Simulation summary

At the SevenNet-l3i5 (machine-learned potential) level, PbAl2C2 (P-3m1) shows a VRH shear modulus G of 40.26 GPa, a modulus of elasticity (Hill average) of 107.3 GPa, an elastic tensor component C11 of 230.9 GPa, an elastic tensor component C12 of 74.83 GPa, an elastic tensor component C13 of 58.60 GPa and an elastic tensor component C33 of 143.4 GPa.

At the PET-OMAD-S (machine-learned potential) level, C2 Nb1 Ti1 (P4/mmm) shows a VRH shear modulus G of 159.5 GPa, a modulus of elasticity (Hill average) of 396.2 GPa, an ω_max(Γ) of the simulation cell of 618.5 cm⁻¹, a formation energy referenced to the Fm-3m phases of TiC and NbC of -39.76 meV per atom, a Poisson's ratio (Hill) of 0.242 and a vL (polycrystal) of 8.480 km/s.

According to PET-OMAD-S (machine-learned potential), ordered Li2Te0.25S0.75 (Pm-3m) has a VRH shear modulus G of 25.94 GPa, a modulus of elasticity (Hill average) of 62.49 GPa, an ω_max(Γ) of the simulation cell of 504.8 cm⁻¹, a formation energy referenced to the Fm-3m phases of Li2S and Li2Te of 35.38 meV per atom, a Poisson's ratio (Hill) of 0.204 and a vL (polycrystal) of 5.502 km/s.

According to DFT-PBEsol, Br4 K2 Pd1 (P4/mmm) has a VRH shear modulus G of 7.02 GPa, a modulus of elasticity (Hill average) of 17.68 GPa, an elastic tensor component C11 of 27.36 GPa, an elastic tensor component C12 of 4.88 GPa and an elastic tensor component C13 of 6.56 GPa.

According to SevenNet-0 (machine-learned potential), Ag1 Al2 Ti1 (I-4m2) has a VRH shear modulus G of 16.51 GPa, a modulus of elasticity (Hill average) of 46.70 GPa, an elastic tensor component C11 of 112.7 GPa, an elastic tensor component C12 of 108.2 GPa, an elastic tensor component C13 of 65.53 GPa and an elastic tensor component C33 of 119.9 GPa.

At the PET-OMAD-S (machine-learned potential) level, Mo1 N3 Ta2 (P-6m2) shows a VRH shear modulus G of 182.9 GPa, a modulus of elasticity (Hill average) of 462.2 GPa, an elastic tensor component C11 of 550.7 GPa, an elastic tensor component C12 of 192.3 GPa, an elastic tensor component C13 of 193.6 GPa and an elastic tensor component C33 of 685.2 GPa.

At the DFT-PBEsol level, AlGaN2 (I-42d) shows a VRH shear modulus G of 112.4 GPa, a modulus of elasticity (Hill average) of 282.7 GPa, an elastic tensor component C11 of 278.1 GPa, an elastic tensor component C12 of 152.3 GPa and an elastic tensor component C13 of 152.3 GPa.

According to DFT-PBEsol, rock-salt RbBr (at 3 GPa) has a VRH shear modulus G of 8.43 GPa, a modulus of elasticity (Hill average) of 23.01 GPa, an elastic tensor component C11 of 70.10 GPa, an elastic tensor component C12 of 7.28 GPa and an elastic tensor component C44 of 1.96 GPa. Experiment gives RbBr (Fm-3m) at ambient pressure a Young's modulus of 17 GPa (polycrystal, 298 K) and a C12 of 4.8 GPa (single crystal). Experiment gives RbBr (NaCl type, Fm-3m) at ambient pressure a C11 of 31.63 GPa (single crystal, 298 K). Experiment gives RbBr (rock salt, Fm-3m) at ambient pressure a shear modulus of 6.46 GPa (single crystal, 300 K, Hill average of measured single-crystal constants, ultrasonic pulse) and a C44 of 3.85 GPa (single crystal).

According to PET-OMat-S+D3(BJ) (machine-learned potential), Ge1 S1 Se1 (P3m1) has a VRH shear modulus G of 16.98 GPa, a modulus of elasticity (Hill average) of 44.05 GPa, an elastic tensor component C11 of 113.5 GPa, an elastic tensor component C12 of 44.69 GPa, an elastic tensor component C13 of 16.50 GPa and an elastic tensor component C33 of 28.69 GPa.

At the EAM (force field) level, fcc Au shows a VRH shear modulus G of 27.53 GPa, a modulus of elasticity (Hill average) of 78.30 GPa, an elastic tensor component C11 of 186.5 GPa, an elastic tensor component C12 of 157.5 GPa, an elastic tensor component C44 of 42.21 GPa and a Poisson's ratio (Hill) of 0.422. In the lab, it shows a shear modulus of 27 GPa (approximate value), a Young's modulus of 78 GPa (293 K), a C11 of 186 GPa (single crystal, 298 K, adiabatic), a C12 of 162.98 GPa (single crystal, 296.5 K), a C44 of 42 GPa (fcc) and a Poisson's ratio of 0.42 (fcc).

According to PET-OMAD-S (machine-learned potential), AlB2-type VB2 (P6/mmm) (at 15 GPa) has a VRH shear modulus G of 257.9 GPa, a modulus of elasticity (Hill average) of 608.0 GPa, an elastic tensor component C11 of 706.0 GPa, an elastic tensor component C12 of 149.3 GPa, an elastic tensor component C13 of 161.4 GPa and an elastic tensor component C33 of 510.0 GPa. Experimentally, VB2 (P6/mmm) at ambient pressure has a Young's modulus of 510 GPa.

At the PBE+D3(BJ) level, B2 N1 P1 (Cm) (-0.75% uniaxial strain along [010]) shows a VRH shear modulus G of 108.5 GPa, a modulus of elasticity (Hill average) of 274.6 GPa, a strain energy per atom of 0.889 meV per atom, a uniaxial tensile stress (negative in compression) of -3.682 GPa and a Poisson's ratio (Hill) of 0.265.

At the DFT-PBEsol level, H1 Na1 (Fm-3m) (at 12 GPa) shows a VRH shear modulus G of 34.68 GPa, a modulus of elasticity (Hill average) of 88.27 GPa, an elastic tensor component C11 of 133.4 GPa, an elastic tensor component C12 of 30.38 GPa and an elastic tensor component C44 of 26.48 GPa.

At the DFT (LDA) level, ScCu (Pm-3m) (on the lattice of ScAu) (remark: doubtful) shows a VRH shear modulus G of 33.35 GPa, a Poisson's ratio (Hill) of 0.252, a vL (polycrystal) of 4.518 km/s, an aggregate shear-wave velocity VS of 2.602 km/s and a θD from the mean sound velocity of 326.5 K.

According to PET-OMAD-S (machine-learned potential), LiAgIn2Te4 (I-4) has a VRH shear modulus G of 14.05 GPa, a modulus of elasticity (Hill average) of 36.91 GPa, an ω_max(Γ) of the simulation cell of 331.0 cm⁻¹, a formation energy referenced to the I-42d phases of AgInTe2 and LiInTe2 of -0.552 meV per atom, a Poisson's ratio (Hill) of 0.313 and a vL (polycrystal) of 3.086 km/s.

At the PET-OMAD-S (machine-learned potential) level, RbO3Br (R3m) shows a VRH shear modulus G of 12.29 GPa, a modulus of elasticity (Hill average) of 30.39 GPa, an elastic tensor component C11 of 42.21 GPa, an elastic tensor component C12 of 12.77 GPa, an elastic tensor component C13 of 11.78 GPa and an elastic tensor component C33 of 23.10 GPa.

At the DFT-PBEsol level, β-HgS shows a VRH shear modulus G of 15.98 GPa, a modulus of elasticity (Hill average) of 44.04 GPa, an elastic tensor component C11 of 71.52 GPa, an elastic tensor component C12 of 54.63 GPa, an elastic tensor component C44 of 24.46 GPa and an ω_max(Γ) of the simulation cell of 271.1 cm⁻¹. As measured, HgS (F-43m) has a C11 of 81.3 GPa (cubic), a C12 of 62.2 GPa (cubic) and a C44 of 26.4 GPa (β, 300 K).

According to PET-OMAD-S (machine-learned potential), 1T-PdTe2 (at 2 GPa) has a VRH shear modulus G of 33.30 GPa, a modulus of elasticity (Hill average) of 88.56 GPa, an elastic tensor component C11 of 145.3 GPa, an elastic tensor component C12 of 59.76 GPa, an elastic tensor component C13 of 68.84 GPa and an elastic tensor component C33 of 102.1 GPa.

According to PET-OMAD-S (machine-learned potential), ordered Li2Se0.25S0.75 (Pm-3m) has a VRH shear modulus G of 29.67 GPa, a modulus of elasticity (Hill average) of 70.85 GPa, an ω_max(Γ) of the simulation cell of 495.2 cm⁻¹, a formation energy referenced to the Fm-3m phases of Li2S and Li2Se of 4.686 meV per atom, a Poisson's ratio (Hill) of 0.194 and a vL (polycrystal) of 6.189 km/s.

At the PET-OMAD-S (machine-learned potential) level, HgAlGaS4 (I-4) shows a VRH shear modulus G of 23.33 GPa, a modulus of elasticity (Hill average) of 58.55 GPa, an elastic tensor component C11 of 60.60 GPa, an elastic tensor component C12 of 27.26 GPa, an elastic tensor component C13 of 31.43 GPa and an elastic tensor component C33 of 56.99 GPa.

According to DFT (LDA), rock-salt NaI has a VRH shear modulus G of 10.71 GPa, a modulus of elasticity (Hill average) of 27.43 GPa, an elastic tensor component C11 of 44.62 GPa, an elastic tensor component C12 of 8.95 GPa and an elastic tensor component C44 of 7.51 GPa. In the lab, it shows a shear modulus of 8.4 GPa, a Young's modulus of 22 GPa, a C11 of 30.25 GPa, a C12 of 8.8 GPa (295 K) and a C44 of 7.33 GPa (300 K).

According to DFT (LDA), Be1 Se4 Zn3 (P-43m) has a VRH shear modulus G of 34.39 GPa, a modulus of elasticity (Hill average) of 89.28 GPa, an ω_max(Γ) of the simulation cell of 473.0 cm⁻¹, a formation energy referenced to the F-43m phases of ZnSe and BeSe of 15.20 meV per atom, a Poisson's ratio (Hill) of 0.298 and a vL (polycrystal) of 4.740 km/s.

At the PET-MAD-S 1.6 (machine-learned potential) level, Sr2AsBr (R-3m) shows a VRH shear modulus G of 19.76 GPa, a modulus of elasticity (Hill average) of 48.66 GPa, an elastic tensor component C11 of 64.04 GPa, an elastic tensor component C12 of 19.17 GPa, an elastic tensor component C13 of 17.21 GPa and an elastic tensor component C33 of 42.22 GPa.

At the PET-OMat-S (machine-learned potential) level, LaCu2 (P6/mmm) shows a VRH shear modulus G of 14.61 GPa, a modulus of elasticity (Hill average) of 40.87 GPa, an elastic tensor component C11 of 103.9 GPa, an elastic tensor component C12 of 82.65 GPa, an elastic tensor component C13 of 46.19 GPa and an elastic tensor component C33 of 76.29 GPa.

According to DFT-PBEsol, Na1 O2 Tl1 (R-3m) has a VRH shear modulus G of 42.01 GPa, a modulus of elasticity (Hill average) of 108.1 GPa, an elastic tensor component C11 of 170.4 GPa, an elastic tensor component C12 of 74.05 GPa and an elastic tensor component C13 of 44.64 GPa.

At the DFT-PBEsol level, B2 IrAl shows a VRH shear modulus G of 115.3 GPa, a modulus of elasticity (Hill average) of 299.4 GPa, an elastic tensor component C11 of 362.8 GPa, an elastic tensor component C12 of 189.9 GPa, an elastic tensor component C44 of 139.8 GPa and a Poisson's ratio (Hill) of 0.298.

According to DFT-PBEsol, PbSnS2 (R-3m) has a VRH shear modulus G of 33.62 GPa, a modulus of elasticity (Hill average) of 85.01 GPa, an elastic tensor component C11 of 102.5 GPa, an elastic tensor component C12 of 30.43 GPa, an elastic tensor component C13 of 47.02 GPa and an elastic tensor component C33 of 87.35 GPa.

According to DFT-PBE, InN (F-43m) has a VRH shear modulus G of 52.01 GPa, a modulus of elasticity (Hill average) of 136.5 GPa, an elastic tensor component C11 of 159.0 GPa, an elastic tensor component C12 of 102.3 GPa, an elastic tensor component C44 of 78.03 GPa and a Poisson's ratio (Hill) of 0.312.

According to PET-OMAD-S (machine-learned potential), FeSi-type PtAl (at 7.5 GPa) has a VRH shear modulus G of 82.57 GPa, a modulus of elasticity (Hill average) of 220.3 GPa, an elastic tensor component C11 of 342.0 GPa, an elastic tensor component C12 of 160.5 GPa, an elastic tensor component C44 of 77.51 GPa and a Poisson's ratio (Hill) of 0.334.

According to DFT-PBEsol, zinc-blende BP has a VRH shear modulus G of 163.6 GPa, a modulus of elasticity (Hill average) of 371.1 GPa, an elastic tensor component C11 of 346.0 GPa, an elastic tensor component C12 of 80.69 GPa and an elastic tensor component C44 of 188.1 GPa. Experimentally, BP (F-43m) has a shear modulus of 136 GPa, a Young's modulus of 362 GPa (polycrystal, nanoindentation), a C11 of 315 GPa (293 K), a C12 of 100 GPa (293 K) and a C44 of 160 GPa (zincblende, 298 K, Brillouin scattering).

At the PET-OMAD-S (machine-learned potential) level, C3 Nb1 Ta1 Ti1 (I4mm) shows a VRH shear modulus G of 162.0 GPa, a modulus of elasticity (Hill average) of 406.4 GPa, an elastic tensor component C11 of 487.3 GPa, an elastic tensor component C12 of 228.5 GPa, an elastic tensor component C13 of 119.4 GPa and an elastic tensor component C33 of 575.1 GPa.

At the DFT-PBEsol level, ordered Sc0.75Al0.25N (Pm-3m) shows a VRH shear modulus G of 170.0 GPa, a modulus of elasticity (Hill average) of 404.9 GPa, an ω_max(Γ) of the simulation cell of 560.9 cm⁻¹, a formation energy referenced to the Fm-3m phases of ScN and AlN of 120.6 meV per atom, a Poisson's ratio (Hill) of 0.191 and a vL (polycrystal) of 10.19 km/s.